| formula | symmetry | measured | theory | result |
|---|---|---|---|---|
| cubic zinc nitride | - | density = 6.22 g/cm³ (cubic, 298 K); Zn3N2 (cubic anti-bixbyite, Ia-3): band gap = 1.15 eV (film, optical transmittance and reflectance) | HSE06 | calculated Eg (direct) 0.88 eV; volumetric mass density 6.44 g/cm³; ΔE vs. competing phases 67 meV per atom |
| Ge2Te3 | P-1, no. 2 | - | r2SCAN | electronic contribution to the dielectric constant from r2SCAN 8.57 |
| SrGeSe2 | Pmc21, no. 26 | - | r2SCAN+rVV10 | volumetric mass density 5.12 g/cm³; ΔE vs. competing phases 42 meV per atom; cohesive energy 4.15 eV atom⁻¹ |
| Ti8Sn4ON3 | P-3m1 | - | r2SCAN | volumetric mass density 6.57 g/cm³; ΔE vs. competing phases 56 meV per atom; cohesive energy 5.45 eV atom⁻¹; Fermi-level density of states 0.77 per eV per atom |